DFT results

* NaLiCa2Cl6 [R3]: mBJ calculated bandgap 7.2 eV
* NaAc2FeS6 [Fm-3m]: r2SCAN meta-GGA magnetic moment per atom 0.3 Bohr magnetons per atom
* GaSc₄SeS₂ [P2/m, monoclinic]: WC DOS within ~0.2 eV of EF 0.428 states/eV per atom
* silver aluminum selenide (AgAlSe₂) [Pna2₁, orthorhombic]: HSE06 hybrid DFT electron band mass 0.17 m_e
* GeO2 [I41/amd]: DFT (PBEsol) lowest optical-branch frequency at the BZ center (negative for an imaginary mode) 191.4 cm⁻¹, average ε∞ 4.038, polarization-averaged long-wavelength refractive index 2.010, extraordinary minus ordinary refractive index 0.014; vs expt.: GeO2 (P42/mnm): electronic permittivity = 4.4 (along c); GeO2 (amorphous): refractive index = 1.6; GeO2 (hexagonal, P3121): size of the birefringence = 0.04
* gallium aluminum phosphide (Ga₂AlP₃) [Cm, monoclinic], +1% isotropic strain within the (010) plane: r2SCAN meta-GGA electron band mass 0.29 m_e
* Kr [Fm-3m, cubic], at 3 GPa: DFT-LDA calculated bandgap 7.1 eV; vs expt.: Kr (solid, Fm-3m) at ambient pressure: band gap = 11.7 eV (from Wannier series limit, n=2 and 3 lines, optical exciton series)
* Na2CuPS4 [I-42m]: DFT (PBEsol) atomic volume 21 A^3/atom
* CuFeBi intermetallic [P4/nmm, tetragonal], uniaxial strain ε = -0.8% along [001]: DFT (PBEsol) a-axis length 3.935 Å, c-axis lattice parameter 6.483 Å, density 10.86 g/cm3, average nearest-neighbor distance 2.622 Å, shortest Cu–X distance (X in the first shell) 2.524 Å, distance from copper to the furthest atom in its first coordination sphere 2.883 Å
* yttrium germanide (YGe₂) [I4₁/amd, tetragonal], +1% isotropic strain within the (001) plane: SCAN+rVV10 DOS within ~0.2 eV of EF 0.327 states/eV per atom
* ZrCdAg₂SSe₃ [Amm2, orthorhombic]: MACE-MPA-0 (machine-learned potential) E_form -0.6 eV atom⁻¹
* chalcopyrite InCuS₂: HSE06 hybrid DFT atomic volume 21 A^3/atom; vs expt.: volume = 21.20 Å³/atom (diffraction)